Simulation summary

YAlO3 [R3m] by SCAN → calculated Eg (direct) 4.659 eV
AlBNP [P-6m2] by PBE+D3 → calculated Eg (direct) 0.577 eV
TiO2 [P42/nmc], under 10 GPa by GFN1-xTB (tight binding) → calculated Eg (direct) 2.079 eV; vs observed: TiO2 (anatase, I41/amd) at ambient pressure: smallest direct gap 3.5 eV
MgCdZnO3 [P3m1], -2% (0001) biaxial strain by HSE06@PBE → calculated Eg (direct) 2.748 eV
orthorhombic Ru2Si3, +5.4% shear, axes [001] and [100] by PBE0@PBE → calculated Eg (direct) 1.697 eV; vs observed: unstrained Ru2Si3 (Pbcn): band gap 0.84 eV (single crystal, photothermal deflection spectroscopy)
ordered Zr0.5Hf0.5O2 [P-4m2], lattice parameters set to ZrTiO4 values by PBEsol0 → calculated Eg (direct) 6.927 eV
GaCdInO4 [R3m], at 7.5 GPa by HSEsol → calculated Eg (direct) 2.310 eV
cubic Si3N4 by GFN1-xTB (tight binding) → calculated Eg (direct) 4.548 eV; vs observed: band gap 4.85 eV (powder, soft X-ray emission and absorption)
NaBaZrBiO6 [F-43m], -0.5% (001) biaxial strain by RPBE → calculated Eg (direct) 1.694 eV
CdI2-type MgI2, +2.4% (0001) biaxial strain by DFT-LDA → calculated Eg (direct) 3.138 eV
Ta2O5 [Pbam] by vdW-DF2 → calculated Eg (direct) 2.877 eV; vs observed: Ta2O5 (Amm2): band gap 4.0 eV (powder, diffuse reflectance)
Cs2NaAlCl6 [Fm-3m], -3% (001) biaxial strain by PBE+D3(BJ) → calculated Eg (direct) 4.164 eV
CdSnO3 [C2/m] by DFT (PBEsol) → calculated Eg (direct) 0.752 eV; vs observed: CdSnO3 (Pnma): optical gap 3.0 eV (at an unstated temperature)
ordered W0.25Mo0.75Se0.5Te1.5 [Pm], +0.5% (001) biaxial strain by HSE06@PBE → calculated Eg (direct) 1.315 eV
Mg2PBr [P-6m2], +3% shear, axes [1-100] and [11-20] by DFT (PBE) → calculated Eg (direct) 0.820 eV
Ca2BiTaO6 [I4/m], lattice parameters set to Pb2BiTaO6 values by HSE06@PBE → calculated Eg (direct) 3.775 eV
ordered In0.5Ga0.5Se [Pm] by DFT-LDA → calculated Eg (direct) 0.228 eV
Na2H2OTe [Pm] by GW (G0W0 from PBEsol) → calculated Eg (direct) 3.436 eV
alpha-BiB3O6 by GW (G0W0 from PBE) → calculated Eg (direct) 6.313 eV
Cu2InScO4 [P-31m], +3% uniaxial strain along [0001] by HSE06 hybrid DFT → calculated Eg (direct) 2.377 eV
Na4ZrCO6 [C2], -1.5% (010) biaxial strain by DFT-LDA → calculated Eg (direct) 3.767 eV
Ba2BiTaO6 [Pmm2], +4.5% (100) biaxial strain by vdW-DF2 → calculated Eg (direct) 2.055 eV; vs observed: Ba2BiTaO6 (R-3): band gap 3.2 eV (film, 40 nm, optical absorption)
ordered ZnS0.5Se0.5 [P-4m2], +1.5% (001) biaxial strain by DFT (PBEsol) → calculated Eg (direct) 1.498 eV
diamond cubic Si [Fd-3m] by DFT (PBE) → calculated Eg (direct) 2.563 eV; vs observed: smallest direct gap 3.4 eV (298 K, at Γ)
In2GaPAs2 [P-4m2], -1% (001) biaxial strain by r2SCAN meta-GGA → calculated Eg (direct) 0.581 eV
SiSn [P3m1], -1% biaxial strain in the (0001) plane by HSE06 hybrid DFT → calculated Eg (direct) 0.961 eV
HfTi3O8 [Immm], +3.6% biaxial strain in the (001) plane by GFN1-xTB (tight binding) → calculated Eg (direct) 1.446 eV
SnO, two-dimensional structure, in-plane εxx = εyy = +0.5% by DFT-LDA → calculated Eg (direct) 2.818 eV
SrPbTi2O6 [Pmm2], +1.5% shear, axes [001] and [100] by HSEsol → calculated Eg (direct) 3.512 eV
BaO2 [Cmcm] by HSE06 hybrid DFT → calculated Eg (direct) 4.173 eV
cubic CsPbF3 [Pm-3m], +0.75% axial strain in the [001] direction by HSE06 hybrid DFT → calculated Eg (direct) 3.701 eV
4H-CdI2 [P63mc] by PBE+D4 → calculated Eg (direct) 2.309 eV; vs observed: smallest direct gap 3.8 eV (at an unstated temperature, by optical reflectivity, on a single crystal)